First-principles data

We ran r²SCAN on Ni3Sn-type InTi3 and found that its DOS within ~0.4 eV of EF is 1.077 states/eV per atom.

When barium substituting for lanthanum in orthorhombic CuLa2O4 (sublattice concentration 1/8) is calculated with HSE (remark: doubtful: a missing or small moment may come from starting with too little spin, or none), the DOS within ~0.4 eV of EF is 0.108 states/eV per atom.

When Ga5AlHf2 [No. 65] is calculated with HSEsol, the calculated energy band gap is 0.00 eV.

When the (001) surface of Ir2Ni [I4/mmm] (10.8 Å film) is calculated with vdW-DF-C09 (remark: doubtful: it includes the strain energy of another functional's geometry), the specific surface energy is 3.93 J/m2.

When germanium substituting for gallium (site 3 of 3) in Ga3In5Sb8 [No. 1] (sublattice concentration 1/6) is calculated with PET-MAD-S 1.6 (machine-learned potential), the energy of substitution is 0.86 eV.

When a neutral germanium monovacancy (site 2 of 3) in SiGe [No. 187] (36-atom supercell) is calculated with r²SCAN, the average outward relaxation of the first-neighbor shell around the defect is -0.278 angstrom and the maximum host-atom displacement Δr_max is 0.333 angstrom.

When BiNa2Rb [No. 225] is calculated with LDA (remark: doubtful: it includes the strain energy of another functional's geometry), the enthalpy of formation is -0.42 eV atom⁻¹.

We ran B3LYP on SnPbGe4Si10 [Amm2] and found that its median photon energy hν for optical transitions is 4.791 eV.

We ran GGA-PBEsol on a neutral interstitial carbon atom in VHf6Sb2 [No. 157] (27-atom supercell) and found that its DOS within ~0.4 eV of EF is 0.728 states/eV per atom.

We ran GGA-PBEsol on a (110)-oriented film of ZnAu2Ni (~8 Å thick) and found that its unit-cell parameter a is 4.032 angstrom, its b-axis lattice constant is 7.060 angstrom, its ⟨dNN⟩ is 2.505 angstrom and its distance between the outermost atomic planes is 6.301 angstrom.

We ran HSE03 on Zn5HgS4Se2 [No. 1] and found that its calculated widest band gap in the vicinity of the Fermi level is 1.809 eV and its calculated highest occupied to lowest unoccupied eigenvalue gap is 1.809 eV.

When chlorine substituting for oxygen (2-fold site) in Hf2BiNaO6 [No. 12] (sublattice concentration 1/18) is calculated with HSE, the calculated widest band gap in the vicinity of the Fermi level is 2.024 eV, the calculated highest occupied to lowest unoccupied eigenvalue gap is 1.694 eV, the cell spin magnetic moment is 1 μ_B and the largest on-site spin moment is 0.182 μ_B.

We ran PBEsol+DMFT on Ga substituting for Ge in Fe3Ge [Fm-3m] (1 in 8) and found that its largest paramagnetic-state d-shell local moment at long times is 2.395 μ_B and its largest instantaneous d-shell magnetic moment is 2.643 μ_B.

We ran r2SCAN+rVV10 on a (100) slab of orthorhombic inverse perovskite Sr3SiO (3.5 Å thick layer) and found that its valence band maximum below the vacuum level is 2.55 eV.

We ran LDA on the (001) surface of Ba2MoO4 [I4/mmm] (13.5 Å film) and found that its workfunction is 1.19 eV.

We ran rVV10 on a freestanding sheet of MoO2Cl2 [No. 26] (N = 2 layers) and found that its valence band maximum below the vacuum level is 8.10 eV.

In the lab, PtMn (P4/mmm) shows an ordered moment of 4.3 μB (powder, for Mn, 295 K, neutron diffraction). We ran r²SCAN on PtMn [P4/mmm] (remark: doubtful: the run may have ended in a false, metastable or unconverged electronic or spin state) and found that its DOS within ~0.4 eV of EF is 0.345 states/eV per atom and its largest on-site spin moment is 4.114 μ_B.

When mercury substituting for gallium in Ga2Rh3La [No. 191] (16.7% Hg-doped) is calculated with HSE, the DOS within ~0.4 eV of EF is 0.391 states/eV per atom.

When a (010) slab of AlGa2Sr2 [No. 12] (6.9 Å thick layer) is calculated with SOGGA, the DOS within ~0.2 eV of EF is 0.566 states/eV per atom.

When a neutral palladium monovacancy (site 3 of 3) in AgAu2Pd5 [No. 55] (32-atom supercell, elemental reference states) is calculated with optB88-vdW (remark: doubtful: it includes the strain energy of another functional's geometry), the energy of formation is 0.96 eV.

When a (0001) slab of Hg3Eu [No. 194] (10.1 Å thick layer) is calculated with GGA-PBEsol (remark: not the ground state; doubtful), the DOS within ~0.2 eV of EF is 0.945 states/eV per atom.

We ran r²SCAN on neutral bismuth on the iron site in BiFeO4 [No. 109] (36-atom supercell, elemental reference states) (remark: doubtful: the cells may be in different spin or electronic states, so their differences needn't come from the stated change) and found that its energy of formation is 1.28 eV.

We ran HISS on a neutral silicon monovacancy (site 1 of 3) in PdPt3Sr2Si4 [No. 115] (30-atom supercell) and found that its DOS within ~0.4 eV of EF is 0.406 states/eV per atom.

We ran r2SCAN+D3(BJ)-ATM on Ir5Mo [No. 12] and found that its calculated energy band gap is 0.00 eV.

We ran r²SCAN on the (001) surface of ZrCrB [P4/nmm] (13.4 Å film) and found that its ⟨dNN⟩ is 2.337 angstrom, its film thickness measured between the outermost atomic centers is 11.47 angstrom and its shortest nearest-neighbor distance is 2.226 angstrom.

We ran rev-vdW-DF2 on a freestanding sheet of TiGeTe6 [No. 12] (N = 2 layers) and found that its calculated minimum direct energy gap is 0.408 eV.

When a (001) slab of WBaO4 [No. 11] (14.6 Å thick layer) is calculated with r²SCAN, the valence band maximum below the vacuum level is 6.51 eV.

We ran r2SCAN+D3(BJ)+SOC on Au10CaBa [No. 47] and found that its DOS within ~0.4 eV of EF is 0.350 states/eV per atom.

When neutral phosphorus on the antimony site in Sc2Ba2Sb2P [No. 139] (35-atom supercell, elemental reference states) is calculated with r²SCAN, the energy of formation is 0.35 eV.

We ran HSE12 on the (001) surface of SrCoGe2O6 [C2/c] (5.3 Å film) and found that its conduction band minimum below the vacuum level is 2.74 eV.

We ran LC-ωPBE on Sc2YLaO8 [No. 8] and found that its calculated energy band gap is 10.99 eV.

When gallium substituting for cadmium in Hg3CdSTe3 [No. 160] (sublattice concentration 1/4) is calculated with r2SCAN+rVV10+SOC (remark: doubtful: it includes the strain energy of another functional's geometry), the energy of substitution is 0.69 eV.